Calculated properties

marcasite-type RuAs2 (space group Pnnm) | DFT-PBE | lattice constant a: 5.487 Å | cell length b: 6.241 Å | c: 3.011 Å; vs measured: a = 5.41, b = 6.17 Å (on the paper's own axes)